| Formula | Symmetry | Case | Functional | Remark | Result | measured |
|---|---|---|---|---|---|---|
| tetragonal cesium rubidium zinc telluride (CsRbZnTe) | I-4m2, No. 119 | - | r2SCAN+D3(BJ)-ATM | - | average high-frequency dielectric constant 5.751; n_avg (long-wavelength limit, mean over directions) 2.398; signed birefringence (nε − nω) 0.000 | - |
| BiSb3Se2Te4 | Pm | - | PET-OMAD-S+D3(BJ) (machine-learned potential) | - | atomic volume 28.5 Å³ per atom | - |
| orthorhombic CN3Nb2Ta2 | Amm2, No. 38 | - | MACE-MPA-0 (machine-learned potential) | without LO-TO splitting | maximum zone-center phonon frequency (no LO-TO splitting) 575 1/cm | - |
| RbKAuSb | P21/m | - | DFT-PBEsol | - | ΔEf -0.47 eV atom⁻¹ | - |
| B19 PtV | - | uniaxial strain ∥ [010]: +1.6% | DFT-HSE06 | - | mean density of states in a window of roughly ±0.2 eV centred on EF 0.770 states/eV per atom; average band velocity magnitude at EF 4.027 10⁵ m/s; E_strain 5.177 meV atom⁻¹; applied uniaxial stress (σ > 0 for tension) 7.367 GPa | - |
| SrI2 | P-62m | - | PET-MAD-S 1.6 (machine-learned potential) | - | atomic volume 38.2 Å³ per atom | SrI2 (Pbca): volume 41.18 Å³/atom (diffraction) |
| tetragonal lithium zinc gallium oxide (LiZn2GaO4) | I-42m, No. 121 | - | DFT-HSE06 | - | calculated bandgap 3.58 eV | - |
| hexagonal S2TeZn3 | P63mc, No. 186 | - | Stillinger-Weber (force field) | - | elastic stiffness coefficient c44 27.20 GPa; ν_VRH 0.344; longitudinal wave velocity of the polycrystalline aggregate 5.745 km s⁻¹; transverse elastic wave velocity in the polycrystal 2.805 km s⁻¹; Debye temperature derived from elastic moduli 330.4 K | - |
| tetragonal BNi4P | P4/mmm, No. 123 | - | DFT (LDA) | - | mean density of states in a window of roughly ±0.2 eV centred on EF 0.459 states/eV per atom | - |
| Ti4FeZn | P4/mmm | - | DFT-HSE06 | - | calculated bandgap 0.00 eV | - |
| rhombohedral barium titanate | - | ε_biax = -1.6% in the (11-20) plane | DFT (LDA) | - | E_strain 6.948 meV atom⁻¹; average in-plane normal stress (+ tensile, − compressive) -5.858 GPa | - |
| cubic SrCaSn intermetallic | F-43m, No. 216 | - | PET-OMat-S (machine-learned potential) | without LO-TO splitting | maximum zone-center phonon frequency (no LO-TO splitting) 141 1/cm | - |
| trigonal barium strontium silver antimonide (BaSrAg2Sb2) | P-3m1, No. 164 | - | TASK | - | electron effective mass m* 0.29 m₀ | - |
| Mg2AgGaTe4 | I-42m | +3% uniaxial strain along [001] | HISS | without LO-TO splitting | maximum zone-center phonon frequency (no LO-TO splitting) 265 1/cm | - |
| tetragonal beryllium selenide (BeSe) | P42/mnm, No. 136 | uniaxially strained by +2% along [001], zero transverse strain | PET-MAD-S 1.6 (machine-learned potential) | without LO-TO splitting | maximum zone-center phonon frequency (no LO-TO splitting) 551 1/cm | BeSe (F-43m): highest zone-centre phonon 501 cm⁻¹ (film, Raman scattering) |
| trigonal As3Ga2In2P | P3m1, No. 156 | uniaxially strained by +3.6% along [0001], zero transverse strain | DFT-r2SCAN | - | average distance from each atom to its closest neighbor 2.531 Å; shortest Ga–neighbor distance in the first coordination shell 2.492 Å; maximum distance from Ga to its first-shell neighbors 2.519 Å | - |
| TiRhCuGa | F-43m | -2.4% biaxial strain in the (111) plane | DFT-HSE06 | - | mean density of states in a window of roughly ±0.2 eV centred on EF 0.595 states/eV per atom; average band velocity magnitude at EF 3.829 10⁵ m/s; E_strain 15.18 meV atom⁻¹; average in-plane normal stress (+ tensile, − compressive) -7.751 GPa | - |
| rhombohedral barium lanthanum zirconium oxide (BaLa2ZrO6) | R3, No. 146 | - | DFT-r2SCAN | - | hole effective mass (harmonic mean over directions) 1.635 m₀; G_VRH 38.43 GPa; Young's modulus (Voigt–Reuss–Hill average) 102.8 GPa; elastic stiffness coefficient c11 205.8 GPa; elastic stiffness coefficient c12 120.1 GPa | - |
| orthorhombic barium palladium arsenide (BaPdAs2) | Cmcm, No. 63 | - | DFT-PBEsol | without LO-TO splitting | maximum zone-center phonon frequency (no LO-TO splitting) 199 1/cm | - |
| rhombohedral GeSbSe3 | R-3, No. 148 | - | SevenNet-l3i5+D3(BJ) (machine-learned potential) | - | frequency of the lowest Γ-point optical mode (negative values denote imaginary frequencies) 40.74 1/cm | - |
| ZrTaSi | I4/mmm | - | HSE12 | - | mean density of states in a window of roughly ±0.2 eV centred on EF 0.297 states/eV per atom; G_VRH 80.38 GPa; Young's modulus (Voigt–Reuss–Hill average) 208.6 GPa; elastic stiffness coefficient c11 225.7 GPa; elastic stiffness coefficient c12 189.3 GPa; elastic stiffness coefficient c13 91.55 GPa | - |
| monoclinic barium calcium palladium oxide (BaCaPdO4) | P2/m, No. 10 | - | DFT-PBEsol | doubtful | static dielectric constant κ 13.6 | - |
| monoclinic GeLi2PbS3Se | Cm, No. 8 | ε_biax = -2% in the (010) plane | DFT-r2SCAN | - | lattice constant a 7.850 Å; b-axis lattice constant 9.387 Å; lattice constant c 6.015 Å; D_calc 4.578 g/cm^3; average distance from each atom to its closest neighbor 2.374 Å; shortest Li–neighbor distance in the first coordination shell 2.428 Å | - |
| tetragonal Ba2FLuO3 | P4/nmm, No. 129 | - | r2SCAN+D3(BJ)-ATM | - | electron effective mass m* 0.67 m₀ | - |
| GdSnAl3 | I4mm | on the lattice of GdGaAl3 | DFT-r2SCAN | - | frequency of the lowest Γ-point optical mode (negative values denote imaginary frequencies) 72.33 1/cm | - |
| tetragonal Al2BGaN4 | I-42m, No. 121 | biaxially strained by -3% in the (001) plane, cell otherwise fixed | DFT-PBEsol | - | static dielectric constant κ 8.9 | - |
| Cd5HgS4Se2 | P3m1 | - | Stillinger-Weber (force field) | - | bulk elastic modulus 60 GPa | - |
| monoclinic strontium tin lead bromide (Sr2SnPbBr8) | C2/m, No. 12 | - | vdW-DF3-opt2 | doubtful: it includes the strain energy of another functional's geometry | excess enthalpy over a mechanical mixture of P2/m SrSnBr4 and P2/m SrPbBr4 0.068 meV atom⁻¹ | - |
| tetragonal As4Ga5P | I-4m2, No. 119 | - | DFT (LDA) | - | electron effective mass m* 0.03 m₀ | - |
| CsYTe2 | P-3m1 | - | DFT-PBEsol | - | elastic stiffness coefficient c13 17.65 GPa; elastic stiffness coefficient c33 62.70 GPa; elastic stiffness coefficient c44 16.98 GPa; ν_VRH 0.266; longitudinal wave velocity of the polycrystalline aggregate 3.128 km s⁻¹; transverse elastic wave velocity in the polycrystal 1.767 km s⁻¹ | - |
| monoclinic Cl4GaOTa | C2, No. 5 | - | r2SCAN+rVV10 | - | ΔEf -1.72 eV atom⁻¹ | - |
| monoclinic Ga2SeTe2 | Cc, No. 9 | ε_biax = -1% in the (010) plane | DFT-HSE06 | - | calculated bandgap 1.94 eV | unstrained Ga2SeTe2 (defect zincblende with ordered vacancy planes, F-43m): band gap 1.22 eV (optical transmission and reflectance) |